Computed values

compound  space group  case  functional  remark  result  observed
Bi2Se3O10  C2/c  As substituting for Bi, 1 in 4  HSE  -  calculated widest gap near the Fermi level 5.153 eV; calculated gap between filled and empty levels 5.153 eV  -
Al3 Ga1 N3 P1  Pm, #6  Cd on the Ga site, 1 in 4  HSE  doubtful  calculated widest gap near the Fermi level 0.865 eV; net spin moment of the cell 0.000 μB; largest spin moment on one atom 0.000 μB  -
Ac1 Na2 Se4 Y1  P2/m, #10  neutral Ac-on-Y antisite, 32-atom cell  r²SCAN0  -  calculated widest gap near the Fermi level 3.867 eV; calculated gap between filled and empty levels 3.867 eV  -
Tl2HgSnSe4  I-42m  -  r²SCAN  -  calculated widest gap near the Fermi level 1.039 eV; calculated gap between filled and empty levels 1.039 eV  band gap 1.26 eV
In3Ga5P7As  Pmm2  -  rev-vdW-DF2  -  calculated widest gap near the Fermi level 0.751 eV; calculated gap between filled and empty levels 0.751 eV  -
Ge1 Si1  Amm2, #38  neutral vacancy on the Ge sublattice (next to 1 Ge and 3 Si), under +1.5% of biaxial strain in the (10-10) plane, 32-atom cell  MN12-SX  doubtful: the cell, or its vacuum, may be too small for this result  calculated widest gap near the Fermi level 0.748 eV; calculated gap between filled and empty levels 0.748 eV  Si0.5Ge0.5 (alloy, amorphous): optical gap 1.43 eV (film, hydrogenated a-Si,Ge:H, about 50 at.% Ge, magnetron sputtered, Tauc plot)
Cd2 Se3 Zn1  Imm2, #44  -  HSE  -  calculated widest gap near the Fermi level 1.673 eV; calculated gap between filled and empty levels 1.673 eV  Cd2 Se3 Zn1 (alloy, P63mc): band gap 1.99 eV (295 K, photoluminescence)
orthorhombic CuGeO3  Pmma, #51  Pt on the Cu site, 1 in 6  DFT-LDA  not the ground state; doubtful: the moment doesn't fit the electron count, so bands are partly filled on this k-mesh  calculated widest gap near the Fermi level 0.398 eV; calculated gap between filled and empty levels 0.000 eV  undoped CuGeO3 (orthorhombic chain germanate, Pmma): band gap 3.5 eV (optical absorption)
MgInCl3  Pm-3m  -  GGA-PBEsol  -  calculated widest gap near the Fermi level 3.321 eV; calculated gap between filled and empty levels 3.321 eV  -
In1 S1  Pnnm, #58  Ge on the S site, 1 in 16  HSE  -  calculated widest gap near the Fermi level 1.852 eV; calculated gap between filled and empty levels 1.852 eV  undoped In1 S1 (β, orthorhombic, Pnnm): band gap 2.07 eV (indirect)
Ga1 In6 N7  Imm2, #44  neutral Ga interstitial, 28-atom cell  HSE  -  calculated widest gap near the Fermi level 0.233 eV; calculated gap between filled and empty levels 0.000 eV  -
Ba1 Bi1 O6 Rh1  P312, #149  neutral vacancy on the O sublattice, 27-atom cell  HSE  doubtful  calculated widest gap near the Fermi level 0.797 eV  -
Cd3HgSe4  Pmn21  Ga substituting for Hg, 1 in 4  HSE  -  calculated widest gap near the Fermi level 1.058 eV; calculated gap between filled and empty levels 0.000 eV  -
CaTaNO2  I4/mcm  neutral N vacancy, 40-atom cell  HSE  -  calculated widest gap near the Fermi level 1.987 eV; calculated gap between filled and empty levels 0.000 eV  undoped CaTaNO2 (Pnma): optical gap 2.4 eV (powder, diffuse reflectance onset)
Cu1 F11 Na1 Zr2  P-1, #2  neutral vacancy on the F sublattice (site 5 of 6), 30-atom cell  r²SCAN0  doubtful  calculated widest gap near the Fermi level 3.076 eV  -
α-Ga4GeO8  -  P on the O site (next to 1 Ga and 2 Ge), 1 in 24  HSE  -  calculated widest gap near the Fermi level 2.020 eV; calculated gap between filled and empty levels 2.020 eV; net spin moment of the cell 1 μB; largest spin moment on one atom 0.450 μB  -